DFT results

AlCu in R-3m, #166; PET-OMAD-S (machine-learned potential); cell volume per atom 13 Å³/atom; vs expt.: AlCu (C2/m): volume 14.03 Å³/atom (diffraction)
hexagonal PdTe, ε_biax = -0.75% in the (0001) plane; r²SCAN; cell volume per atom 22 Å³/atom; vs expt.: unstrained PdTe (P63/mmc): volume 21.17 Å³/atom (diffraction)
InAlO3 in R3m, #160, ε_biax = -0.5% in the (0001) plane; PBEsol; cell volume per atom 11 Å³/atom
cassiterite (SnO2); revPBE+D3(BJ); cell volume per atom 13 Å³/atom; vs expt.: volume 11.92 Å³/atom (diffraction)
zinc-blende AlAs in F-43m, -2% biaxial strain in the (111) plane; PET-MAD-S 1.6+D3(BJ) (machine-learned potential); cell volume per atom 22 Å³/atom; vs expt.: unstrained AlAs (F-43m): volume 22.67 Å³/atom (diffraction)
Cd2ZnSe3 in I-4m2, #119; LDA; cell volume per atom 25 Å³/atom
Na2HgO2 in I4/mmm, #139, ε_biax = -3% in the (001) plane; PBE+D3; cell volume per atom 15 Å³/atom; vs expt.: unstrained Na2HgO2 (I4/mmm): volume 15.49 Å³/atom (diffraction)
O3-NaScO2 in R-3m, at 2 GPa; LDA; cell volume per atom 11 Å³/atom; vs expt.: NaScO2 (R-3m) at ambient pressure: volume 11.77 Å³/atom (diffraction)
AlB2-type YB2; PBE; cell volume per atom 12 Å³/atom; vs expt.: volume 12.12 Å³/atom (diffraction)
fluorite-type AuGa2, +1.2% uniaxial strain parallel to [001]; WC; cell volume per atom 19 Å³/atom; vs expt.: unstrained AuGa2 (Fm-3m): volume 18.57 Å³/atom (diffraction)
ScInGaN3 in P3m1, #156; r²SCAN; cell volume per atom 11 Å³/atom
zinc blende BeTe, +1% uniaxial strain parallel to [111]; PW91; cell volume per atom 23 Å³/atom
KLaO2 in R-3m, #166; LDA; cell volume per atom 18 Å³/atom; vs expt.: volume 18.49 Å³/atom (diffraction)
rock salt ZrC, ε_biax = +2.25% in the (001) plane; PBEsol; cell volume per atom 13 Å³/atom; vs expt.: unstrained ZrC (Fm-3m): volume 12.98 Å³/atom (298 K, diffraction)
WB2 in R-3m; r²SCAN; cell volume per atom 9 Å³/atom; vs expt.: WB2 (P6/mmm): volume 8.03 Å³/atom (diffraction)
Pd; r²SCAN; cell volume per atom 15 Å³/atom; vs expt.: volume 14.71 Å³/atom (diffraction)
cubic BAs in F-43m; PBEsol; cell volume per atom 14 Å³/atom; vs expt.: volume 13.63 Å³/atom (diffraction)
CsAu3S2 in P-3m1, #164; PBEsol; cell volume per atom 29 Å³/atom; vs expt.: volume 28.11 Å³/atom (diffraction)
B2 PdCu in Pm-3m, #221, ε_biax = +1.5% in the (110) plane; MEAM (force field); cell volume per atom 13 Å³/atom; vs expt.: unstrained PdCu (Pm-3m): volume 13.34 Å³/atom (diffraction)
Ru3Pt in P-6m2; MACE-MPA-0 (machine-learned potential); cell volume per atom 14 Å³/atom
LiMgPdSn in F-43m; PET-OMAD-S (machine-learned potential); cell volume per atom 17 Å³/atom; vs expt.: volume 16.54 Å³/atom (diffraction)
LuNiC2 in Amm2; PBEsol; cell volume per atom 11 Å³/atom
marcasite-type RuAs2 in Pnnm, #58; PET-MAD-S 1.6 (machine-learned potential); cell volume per atom 17 Å³/atom; vs expt.: volume 16.61 Å³/atom (diffraction)
cubic NbC; AM05; cell volume per atom 11 Å³/atom; vs expt.: volume 11.16 Å³/atom (diffraction)
α-GeTe in R3m, +1.5% biaxial strain in the (0001) plane; r²SCAN; cell volume per atom 28 Å³/atom; vs expt.: unstrained GeTe (Fm-3m): volume 27.16 Å³/atom (diffraction)
MAX-phase Ti2CGe, ε_biax = +1% in the (0001) plane; MACE-MPA-0 (machine-learned potential); cell volume per atom 14 Å³/atom
Heusler MgNi2In; PBEsol; cell volume per atom 14 Å³/atom
MgZnSn in F-43m, #216; PET-OMAD-S (machine-learned potential); cell volume per atom 21 Å³/atom
rhombohedral AlF3; PET-OMat-S (machine-learned potential); cell volume per atom 12 Å³/atom; vs expt.: volume 10.90 Å³/atom (diffraction)
TiAl3 in P4/mmm, #123; PET-OMAD-S (machine-learned potential); cell volume per atom 16 Å³/atom
KScO2 in R-3m; PBEsol; cell volume per atom 14 Å³/atom
WP in I41md, #109; PBEsol; cell volume per atom 14 Å³/atom; vs expt.: WP (Pnma): volume 14.39 Å³/atom (diffraction)